Calculated properties

PBE gives CdSnCuO3 (Pmm2) a volume of 18.2 Å³ per atom.
PBEsol gives LiBiCr4O8 (I-4m2) (+1.2% uniaxial strain parallel to [100]) a net moment of 0.00 μB per atom.
PBEsol predicts that Co3Pd (Imm2) (moments aligned ferromagnetically) has a net moment of 1.38 μB per atom.
mBJ gives sodium indate (R-3m) a calculated smallest direct gap of 3.860 eV. Measurements on NaInO2 (rhombohedral delafossite, R-3m) find a band gap of 3.9 eV (powder, diffuse reflectance spectroscopy).
PBE+D3(BJ) predicts that InAg7O4 (P2/m) (remark: doubtful: the gap is so narrow that the bands may be inverted) has a mean electron mass of 0.64 electron masses.
PBE gives Ga4As2NSb (Pm) an energy of formation of -0.12 eV per atom.
PET-OMat-S (machine-learned potential) gives tin monocarbide (P6_3mc) a volume of 16.4 Å³ per atom.
PBEsol gives CaMnAsBr (Pmm2) (remark: not the ground state) a density of 4.415 g/cm³, a mean distance to the nearest neighbour of 2.680 Å, a lattice constant a of 4.185 Å, a lattice constant b of 5.349 Å, a lattice constant c of 4.198 Å and a mean distance from the Mn site to its 6 nearest neighbours of 2.870 Å.